At the GGA-PBEsol level, a neutral vacancy on the scandium sublattice (site 3 of 3) in scandium aluminum nitride (ScAlN2) [#8] (36-atom supercell) shows a calculated maximum gap around the Fermi energy of 1.284 eV and a calculated HOMO-LUMO energy gap ΔE_HL of 0.000 eV. At the GGA-PBEsol level, a neutral vacancy on the nitrogen sublattice (site 4 of 4) in indium aluminum nitride (In5AlN6) [#146] (24-atom supercell) shows a calculated maximum gap around the Fermi energy of 0.843 eV and a calculated HOMO-LUMO energy gap ΔE_HL of 0.000 eV. At the GGA-PBE level, Sn substituting for Al in BaAlSiH [P3m1] (under +0.5% of biaxial strain in the (0001) plane (on the ordered crystal's own axes), 1 in 9) shows a calculated maximum gap around the Fermi energy of 0.560 eV and a calculated HOMO-LUMO energy gap ΔE_HL of 0.000 eV. According to WC, GaAlAsSb [#160] has a calculated maximum gap around the Fermi energy of 0.511 eV and a calculated HOMO-LUMO energy gap ΔE_HL of 0.511 eV. When undoped Pd3P2S8 (trigonal, P-3m1) is measured, the optical gap is 2.2 eV (approximate). According to r²SCAN+D3(BJ), substitutional tin on the phosphorus site in Pd3P2S8 [#164] (1 out of 4) (remark: doubtful: the moment doesn't fit the electron count, so bands are partly filled on this k-mesh) has a calculated maximum gap around the Fermi energy of 1.291 eV and a calculated HOMO-LUMO energy gap ΔE_HL of 0.000 eV. According to revTPSS, substitutional zinc on the sodium site in nitratine (NaNO3) [#167] (1 out of 8) (remark: doubtful: the moment doesn't fit the electron count, so bands are partly filled on this k-mesh) has a calculated maximum gap around the Fermi energy of 3.006 eV and a calculated HOMO-LUMO energy gap ΔE_HL of 0.000 eV. At the PBE+D3(BJ) level, a neutral Se-on-Te antisite in Ga4TeSe2S [P3m1] (32-atom cell) shows a calculated maximum gap around the Fermi energy of 0.617 eV and a calculated HOMO-LUMO energy gap ΔE_HL of 0.617 eV. Experimentally, BN (hexagonal, P63/mmc) has a band gap of 5.96 eV (indirect). At the non-SCC DFTB (tight binding) level, w-BN [P63mc] shows a calculated maximum gap around the Fermi energy of 8.850 eV and a calculated HOMO-LUMO energy gap ΔE_HL of 8.850 eV. According to HSE, a neutral vacancy on the aluminum sublattice in indium aluminum nitride (In2AlN3) [#36] (24-atom supercell) has a calculated maximum gap around the Fermi energy of 0.923 eV, a calculated HOMO-LUMO energy gap ΔE_HL of 0.923 eV, a total magnetization of the cell of 3 μB and a largest local spin magnetic moment μ_spin of 0.569 μB. As measured, NiS (hexagonal NiAs-type, low-temperature phase, P63/mmc) has a band gap of 0.15 eV (single crystal, optical reflectivity). According to LAK, nickel sulfide (NiS) [#131] has a calculated maximum gap around the Fermi energy of 0.313 eV and a calculated HOMO-LUMO energy gap ΔE_HL of 0.313 eV. At the r²SCAN level, BaSr2Ti3O9 [P-3m1] shows a calculated maximum gap around the Fermi energy of 2.227 eV and a calculated HOMO-LUMO energy gap ΔE_HL of 2.227 eV. At the PBE0@PBE level, magnesium zinc selenide (MgZnSe2) [#166] shows a calculated maximum gap around the Fermi energy of 1.840 eV and a calculated HOMO-LUMO energy gap ΔE_HL of 1.840 eV. According to HSE06@PBE, mercury zinc sulfide (HgZnS2) [#156] has a calculated maximum gap around the Fermi energy of 1.118 eV and a calculated HOMO-LUMO energy gap ΔE_HL of 1.118 eV. At the r²SCANh level, substitutional bromine on the sulfur site (next to 3 Ti) in titanium tin sulfide (TiSnS4) [#164] (biaxial ε_∥ = -1.2% on (0001), doping level 1/16) shows a calculated maximum gap around the Fermi energy of 0.796 eV and a calculated HOMO-LUMO energy gap ΔE_HL of 0.000 eV. At the HSE level, 2H-MoS2 [P63/mmc] shows a calculated maximum gap around the Fermi energy of 1.339 eV and a calculated HOMO-LUMO energy gap ΔE_HL of 1.339 eV. At the HSE level, tin carbide (SnC) [#186] shows a calculated maximum gap around the Fermi energy of 1.655 eV and a calculated HOMO-LUMO energy gap ΔE_HL of 1.655 eV. According to LDA, a neutral zirconium antisite on the hafnium site in hafnium zirconium sulfide (HfZrS4) [#10] (24-atom supercell) has a calculated maximum gap around the Fermi energy of 0.763 eV and a calculated HOMO-LUMO energy gap ΔE_HL of 0.763 eV. At the mBJ level, SnSi2O6 [#5] shows a calculated maximum gap around the Fermi energy of 5.464 eV and a calculated HOMO-LUMO energy gap ΔE_HL of 5.464 eV. At the HSEsol level, a neutral sulfur antisite on the copper site in Cu2SO4 [#70] (28-atom supercell) shows a calculated maximum gap around the Fermi energy of 1.532 eV, a calculated HOMO-LUMO energy gap ΔE_HL of 1.267 eV, a total magnetization of the cell of 1 μB and a largest local spin magnetic moment μ_spin of 0.487 μB. As measured, undoped AlAs (zincblende, F-43m) has a band gap of 2.13 eV (300 K). According to HSE06@PBE, a neutral arsenic antisite on the aluminum site in aluminum arsenide (AlAs) (32-atom supercell) has a calculated maximum gap around the Fermi energy of 0.861 eV and a calculated HOMO-LUMO energy gap ΔE_HL of 0.861 eV. According to HSE, substitutional titanium on the scandium site in thortveitite-type Sc2Si2O7 (1 out of 10) (remark: doubtful) has a calculated maximum gap around the Fermi energy of 3.337 eV. According to LDA, substitutional manganese on the silver site (site 2 of 3) in sodium silver chloride (NaAgCl2) [#156] (1 out of 9) (remark: doubtful: the moment doesn't fit the electron count, so bands are partly filled on this k-mesh) has a calculated maximum gap around the Fermi energy of 0.437 eV and a calculated HOMO-LUMO energy gap ΔE_HL of 0.000 eV. According to r²SCAN, a neutral Se vacancy (site 1 of 2) in Cd3S2Se [Cm] (36-atom cell) has a calculated maximum gap around the Fermi energy of 1.913 eV and a calculated HOMO-LUMO energy gap ΔE_HL of 1.913 eV. At the GGA-PBEsol level, a neutral vacancy on the sulfur sublattice (site 2 of 6) in cadmium zinc sulfide (CdZn5S6) [#156] (48-atom supercell) shows a calculated maximum gap around the Fermi energy of 1.417 eV and a calculated HOMO-LUMO energy gap ΔE_HL of 1.417 eV.